Computed values

Formula & Symmetry & System & Theory & Remark & Magnetization M [Bohr magnetons per atom] & experiment \\
\hline
BaCo$_2$O$_3$ & P2/m & - & r²SCAN+rVV10 & - & 0.36 & - \\
UPt5 & F-43m & - & WC & - & 0.09 & - \\
Co (cobalt) & R$\bar{3}$m & (0001) slab, d$_{slab}$ = 6.7 Å & DFT (PBEsol) & - & 1.69 & - \\
Ag2CrO2 & P-3m1 & (10-10) surface, 7.6 Å film & PBEsol+U & - & 0.56 & - \\
Co$_2$N (dicobalt nitride) & P$\bar{3}$1m & (11$\bar{2}$0) slab, d$_{slab}$ = 6.9 Å & DFT (PBEsol) & doubtful & 0.10 & - \\
GdNi$_4$In & F$\bar{4}$3m & - & AM05+U & - & 1.16 & saturation moment per atom = 1.15 μB (powder, 2 K, SQUID magnetometry) \\
CsCrSe$_2$ & R$\bar{3}$m & - & DFT-LDA & - & 0.75 & - \\
karelianite (vanadium sesquioxide) & - & (10$\bar{1}$1) slab, d$_{slab}$ = 6.0 Å & PBEsol+SOC & - & 0.80 & - \\
Hf6Sb2As & - & (10-10) film, about 13 Å thick (on the ordered crystal's own axes), with Ti for the outermost Hf & HSE06 hybrid DFT & - & 0.08 & - \\
HfSc$_2$MnRu$_2$ & I4/mmm & - & r2SCAN meta-GGA & - & 0.48 & - \\
FePd3Cu & Cmcm & - & r2SCAN meta-GGA & - & 0.83 & - \\
CsCrTe$_2$(11$\bar{2}$0) slab & R$\bar{3}$m & d$_{slab}$ = 4.1 Å & r²SCAN+rVV10 & - & 0.75 & - \\
Y$_3$MnAl$_3$Ge$_2$(10$\bar{1}$0) slab & P$\bar{6}$2m & d$_{slab}$ = 11.9 Å & MS0 & not the ground state & 0.34 & - \\
orthorhombic yttrium orthoferrite(100) slab & - & d$_{slab}$ = 5.5 Å & HSE06 hybrid DFT & doubtful: the run may have ended in a false, metastable or unconverged electronic or spin state & 0.60 & - \\
NdIr$_2$Ge$_2$(100) slab & P4/nmm & d$_{slab}$ = 4.2 Å & r2SCAN meta-GGA & - & 0.66 & - \\
V$_3$W$_6$Cr$_2$ & - & (110) thin film, roughly 8 angstroms thick, using the ordered phase's crystallographic axes, outermost chromium atoms replaced by manganese & DFT (PBEsol) & - & 0.22 & - \\